First-principles data

When WSeBr2I2 in P1 is calculated with r²SCAN+rVV10, the calculated direct gap E_g,dir is 0.902 eV.

We ran AM05 on Ba2LaTaO6 in R-3 (remark: doubtful: the cell's symmetry or starting geometry may have kept it from a lower structure) and found that its calculated direct gap E_g,dir is 3.730 eV.

When LaNaK2F6 in I4/m (ε_biax = +0.75% in the (001) plane) is calculated with hybrid DFT (HSE06), the calculated direct gap E_g,dir is 8.309 eV.

We ran DFT (r2SCAN) on Tl2TeCl4Br2 in I4/mmm and found that its calculated direct gap E_g,dir is 2.669 eV.

We ran DFT (r2SCAN) on Ga7AlAs2Sb6 in Pm (+0.8% biaxial strain in the (001) plane) (remark: doubtful: the gap is so narrow that the bands may be crossed or inverted) and found that its calculated direct gap E_g,dir is 0.043 eV.

We ran DFT (PBEsol) on HgGe2O5 in P-1 and found that its calculated direct gap E_g,dir is 1.323 eV.

When VCaNO2 in I4/mcm (cell parameters taken from CaTaNO2) is calculated with hybrid DFT (HSE06) (remark: doubtful), the calculated direct gap E_g,dir is 0.517 eV.

When C4H4Cl2 in P-1 (pressurized to 3 GPa) is calculated with GW (G0W0 from HSE06), the calculated direct gap E_g,dir is 4.955 eV.

We ran AM05 on Zn5Hg3S6Se2 in P3m1 ((0001) in-plane biaxial strain of +1.6%, no out-of-plane cell relaxation) (remark: doubtful: the gap is so narrow that the bands may be crossed or inverted) and found that its calculated direct gap E_g,dir is 0.040 eV.

When MgBa2S2Br2 in I4/mmm (ε_biax = +3.6% in the (001) plane) is calculated with r²SCANh, the calculated direct gap E_g,dir is 4.061 eV.

When higher manganese silicide Mn4Si7 (+1.6% uniaxial deformation along [001], cell otherwise fixed) is calculated with HISS, the calculated direct gap E_g,dir is 1.443 eV. In experiments on Mn4Si7 (P-4c2), the smallest direct gap is 0.9 eV (film, optical absorption).

We ran AK13 on ZrMo2O8 in P-3m1 (-1% uniaxial strain along [1-100]) and found that its calculated direct gap E_g,dir is 3.752 eV.

We ran HSE06+D3 on SiI3At in Pmn21 (at 2 GPa) and found that its calculated direct gap E_g,dir is 2.655 eV and its hole conductivity effective mass (directional harmonic mean) is 0.779 m_e.

When GaInSSe in R3m is calculated with TASK, the calculated direct gap E_g,dir is 1.859 eV.

When ZnSr3O4 in Pm-3m is calculated with HSE03, the calculated direct gap E_g,dir is 1.096 eV and the hole conductivity effective mass (directional harmonic mean) is 0.936 m_e.

We ran B1WC on PbSrH2O2ClBr in P3m1 and found that its calculated direct gap E_g,dir is 4.748 eV.

We ran hybrid DFT (HSE06) on Al5BNP3As2 in Pm (ε_biax = -1% in the (100) plane) and found that its calculated direct gap E_g,dir is 0.575 eV, its strain energy is 2.299 meV/atom and its mean in-plane stress σ_∥ (positive = tensile) is -2.115 GPa.

We ran hybrid DFT (HSE06) on ScGe2InTe5 in P3m1 (cell parameters taken from ScGe2BiTe5) and found that its calculated direct gap E_g,dir is 1.065 eV.

We ran HSE06+D3 on SnSc2MgO6 in P-3m1 and found that its calculated direct gap E_g,dir is 2.052 eV and its median optical excitation energy is 10.17 eV.

When ZnNa4Sb2 in R-3m is calculated with vdW-DF-cx, the calculated direct gap E_g,dir is 0.979 eV.

When C6H2B2Cl2Se4 in P-1 is calculated with BEEF-vdW, the calculated direct gap E_g,dir is 2.939 eV.

We ran HSE12 on LiSn2Cl5 in P1 (+3% biaxial strain in the (001) plane, other dimensions held) and found that its calculated direct gap E_g,dir is 3.830 eV.

We ran hybrid DFT (HSE06) on Pt3SnSe8 in C2/m and found that its calculated direct gap E_g,dir is 1.014 eV.

We ran hybrid DFT (HSE06) on Ti2ZrBa3O9 in Amm2 (pressurized to 12 GPa) and found that its calculated direct gap E_g,dir is 3.748 eV.

When C8H12S4 in P-1 is calculated with r²SCAN+D4, the calculated direct gap E_g,dir is 1.821 eV.

We ran DFT (PBEsol) on cubic perovskite potassium niobate (+3% uniaxial deformation along [001], cell otherwise fixed) and found that its calculated direct gap E_g,dir is 2.071 eV.

When Cd4Pb2Se3Te3 in Cm (pressurized to 4.5 GPa) is calculated with hybrid DFT (HSE06), the calculated direct gap E_g,dir is 1.548 eV and the hole conductivity effective mass (directional harmonic mean) is 0.568 m_e.

We ran hybrid DFT (HSE06) on ZnCdMg2S4 in P3m1 ((0001) in-plane biaxial strain of +2.4%, no out-of-plane cell relaxation) and found that its calculated direct gap E_g,dir is 2.953 eV, its hole conductivity effective mass (directional harmonic mean) is 0.712 m_e, its strain energy is 10.61 meV/atom and its mean in-plane stress σ_∥ (positive = tensile) is 3.171 GPa.

We ran DFT (PBEsol) on RhBa3C3N3 in P6_3/m (pressurized to 6 GPa) and found that its calculated direct gap E_g,dir is 1.188 eV.

When In2Cu2S3Te in C2 (pressurized to 1 GPa) is calculated with hybrid DFT (HSE06), the calculated direct gap E_g,dir is 1.222 eV.

When C10H6O6 in C2/c (pressurized to 4.5 GPa) is calculated with SOGGA11, the calculated direct gap E_g,dir is 2.199 eV.

We ran DFT (r2SCAN) on Au2CaSiS4 in I222 and found that its calculated direct gap E_g,dir is 2.378 eV.